DFT results

Calculations on Rh7Co in No. 225 with PET-OMat-S (machine-learned potential) (remark: not the ground state) yield a compression modulus of 223 GPa.
With HSE, we obtain for NaBiTi2O6 in C2/m a calculated VBM–CBM gap of 4.11 eV. In the lab, Bi0.5Na0.5TiO3 (rhombohedral perovskite, R3c) shows a band gap of 3.3 eV.
With HSE, we obtain for Mg2SnZnO4 in P2/m (remark: doubtful) a harmonic mean of the directional hole effective masses of 1.122 m_e.
With vdW-DF2, we obtain for scandium dioxide in No. 225 a near-Fermi-level density of states (DOS, window half-width ≈ 0.2 eV) of 1.144 states/eV per atom, a Fermi velocity averaged over the Fermi surface of 2.493 10⁵ m/s and an energy relative to the C2/m phase of 270.3 meV atom⁻¹.
Calculations on MnCo6 in No. 12 with GGA-PBEsol (remark: doubtful) yield a formation energy per atom of 0.06 eV per atom.
Calculations on Ce2Pt4ZnPb3 in P-4m2 with GGA-PBEsol yield a cell volume per atom of 21.6 A^3/atom.
With HSE, we obtain for FePd4Pt4 in No. 12 (in the FePd4Ni4 lattice) a calculated VBM–CBM gap of 0.00 eV.
With GGA-PBEsol, we obtain for WMn2B4 in No. 71 (under biaxial strain of +3% in the (010) plane) a near-Fermi-level density of states (DOS, window half-width ≈ 0.2 eV) of 0.349 states/eV per atom, a DOS spin polarization near E_F of -27.75 %, a max. atomic spin moment m_s of 1.757 Bohr magnetons, a total energy per atom referenced to zero strain of 28.05 meV atom⁻¹ and a mean in-plane stress σ_∥ (positive = tensile) of 17.42 GPa.
Calculations on BeHg3TeS3 in No. 38 with BEEF-vdW yield a cell volume per atom of 26.4 A^3/atom.
With rev-vdW-DF2, we obtain for PdPtSn2S6 in No. 8 a harmonic mean of the directional hole effective masses of 1.243 m_e.
Calculations on Ge4H11NO2Te in No. 31 with r2SCAN+D3(BJ) yield a CBM effective mass of 1.08 m_e.
Calculations on Pt2Si3 in No. 194 (-0.5% uniaxial strain parallel to [11-20]) with r²SCAN yield a near-Fermi-level density of states (DOS, window half-width ≈ 0.2 eV) of 0.252 states/eV per atom, a total energy per atom referenced to zero strain of 0.101 meV atom⁻¹ and a tension-positive uniaxial stress of -0.499 GPa.
With GGA-PBEsol, we obtain for BaNdPt4 in No. 216 a cell volume per atom of 19.6 A^3/atom.
Calculations on Sr2Au3Ag4 in Fmmm (-0.75% uniaxial strain along [001]) with HSE yield a near-Fermi-level density of states (DOS, window half-width ≈ 0.2 eV) of 0.298 states/eV per atom, a total energy per atom referenced to zero strain of 0.214 meV atom⁻¹ and a tension-positive uniaxial stress of -0.567 GPa.
Calculations on BeMnS2 in I-42d (at 4.5 GPa) with HSE yield a CBM effective mass of 0.82 m_e.
With r2SCAN+SOC, we obtain for Hf3Ti2In3 in No. 71 (+3.6% shear, axes [001] and [100]) a near-Fermi-level density of states (DOS, window half-width ≈ 0.2 eV) of 0.742 states/eV per atom.
With HSE, we obtain for LaZrNbO6 in P-31c a compression modulus of 143 GPa.
Calculations on ordered ZrPtSe2.5Te1.5 in No. 156 (under biaxial strain of +2.4% in the (0001) plane) with rev-vdW-DF2 yield a near-Fermi-level density of states (DOS, window half-width ≈ 0.4 eV) of 0.377 states/eV per atom, a total energy per atom referenced to zero strain of 10.95 meV atom⁻¹ and a mean in-plane stress σ_∥ (positive = tensile) of 2.904 GPa.
Calculations on NaIrS2 in No. 164 with evGW0@PBEsol yield a calculated E_g^dir of 2.070 eV.
With GGA-PBEsol, we obtain for V2ZrCo3 in No. 123 a cell volume per atom of 12.8 A^3/atom.
Calculations on YSc2InN4 in No. 10 with MACE-MPA-0 (machine-learned potential) yield a formation energy per atom of -1.33 eV per atom.
With r²SCAN, we obtain for moganite (silica) in No. 15 (under biaxial strain of -1.6% in the (010) plane) a length of lattice vector a of 13.59 Å, a lattice constant b of 4.863 Å, a cell length c of 8.584 Å, a ρ of 2.713 g/cm3, an average nearest-neighbor distance ⟨d_NN⟩ of 1.611 Å and a smallest first-neighbour distance of oxygen of 1.610 Å. Measurements on unstrained SiO2 (phase not stated) find a density of 2.65 g/cm³ (crystalline).
With MACE-MPA-0 (machine-learned potential), we obtain for MgIn2Te4 in Ama2 a Hill shear modulus of 11.91 GPa, a VRH Young's modulus of 30.71 GPa, a VRH Poisson's ratio of 0.289, a v_L (polycrystal) of 2.856 km s⁻¹, an aggregate shear-wave velocity V_S of 1.555 km s⁻¹ and a Debye characteristic temperature from elastic data of 155.2 K.
Calculations on Eu4Sb2O in No. 139 with GGA-PBEsol yield a net magnetization of 4.00 μ_B/atom.